At the MACE-MPA-0 (machine-learned potential) level, hexagonal HfWN2 (P-6m2, hexagonal) (remark: without LO-TO splitting) shows a top optical phonon of 431 cm⁻¹. At the GGA-PBEsol level, wurtzite GaN (+3.6% biaxial strain in the (11-20) plane) shows a lowest optical phonon at the zone centre (negative if imaginary) of 134.7 cm⁻¹. At the PBE+U level, rhombohedral CrAl3O6 (R3, rhombohedral) shows a largest spin moment on one atom of 2.836 μB. At the r2SCAN+D3(BJ) level, hexagonal NbReS2Se2 (P-6m2, hexagonal) (+2% uniaxial strain along [1-100]) shows a mean transverse strain of -0.549 %. As measured, unstrained BaCoSO (Cmcm) has a band gap of 1.3 eV (single crystal, 295 K, optical conductivity from reflectance). At the PBEsol+U level, orthorhombic BaCoSO (Cmcm, orthorhombic) (+2% biaxial strain in the (100) plane, other dimensions held) shows a calculated band gap of 1.26 eV. According to GGA-PBEsol, hexagonal TaNb4P5 (P-6m2, hexagonal) has a volume of 15.6 Å³ per atom. According to GGA-PBEsol, hexagonal Ni2AgIn (P-6m2, hexagonal) (+1.5% biaxial strain in the (0001) plane) has a volume of 16.1 Å³ per atom. When GdAlO3 (perovskite, Pnma) is measured, the formation enthalpy is -1785 kJ/mol (298 K). At the GGA-PBE level, GdAlO3 (C2/m) shows an energy of formation of -3.06 eV per atom.